First-principles data

pekovite (SrSi₂B₂O₈), (0 0 1)-oriented surface / r²SCAN / surface energy σ: 0.90 J m⁻²
Li₂FeSiO₄ in #31 / HSE06, on the structure from r2SCAN+U, of the electrons alone, at long wavelengths / n: 1.707 / linear birefringence: 0.040
CaLa₂Cu₂O₆ in #139 / r2SCAN+U with the gap of HSE06, with independent particles / film extinction coefficient at 193 nm: 0.41 / refractive index n of the film at 193 nm: 2.47
Cd₅Te₄S in #160 / r²SCAN / highest principal lattice thermal conductivity (LTC) at 300 K from an r2SCAN phonon BTE calculation: 3.66 W m⁻¹ K⁻¹
TaPd₅ in #65 / r²SCAN / enthalpy of formation: -0.40 eV atom⁻¹
Fe₈Zn in #139 / r2SCAN, for the best-conducting or the mean polarisation (remark: above a zero of ε1 at 2.87 eV that is too damped to count) / lowest plasmon energy ħω_p (highest-conductivity or averaged polarization): 6.39 eV
Sr₂CrNbO₆ in #194, (112̄0)-oriented surface / r2SCAN+U / surface energy σ: 1.32 J m⁻²
Sc₃TiN₄ in #65 / GGA-PBEsol / net spin moment: 0.00 μ_B/atom
LaMnSbO₆ in #149 / r²SCAN (remark: without scattering by spins) / κph,a (300 K, r2SCAN BTE): 8.99 W m⁻¹ K⁻¹ / b-axis lattice thermal conductivity at 300 K from the Boltzmann transport equation with r2SCAN: 8.99 W m⁻¹ K⁻¹ / κph ∥ c (300 K, BTE, r2SCAN): 7.04 W m⁻¹ K⁻¹ / average LTC at 300 K excluding isotope scattering, from r2SCAN Boltzmann transport calculations: 8.36 W m⁻¹ K⁻¹ / highest principal lattice thermal conductivity (LTC) at 300 K from an r2SCAN phonon BTE calculation: 8.99 W m⁻¹ K⁻¹
Th₂Ge₃Sb in #65 / r²SCAN / mean atomic volume: 24.6 Å3/atom
Ho₄Sb₃Te in #47 / r2SCAN+rVV10 / enthalpy of formation: -1.44 eV atom⁻¹
scheelite-type DyNbO₄ / HSE (remark: 4f levels left out) / calculated direct band gap: 5.74 eV / calculated fundamental gap including spin–orbit effects: 5.58 eV [experiment: DyNbO4 (monoclinic fergusonite, C2/c): band gap = 4.93 eV (powder, UV-vis diffuse reflectance)]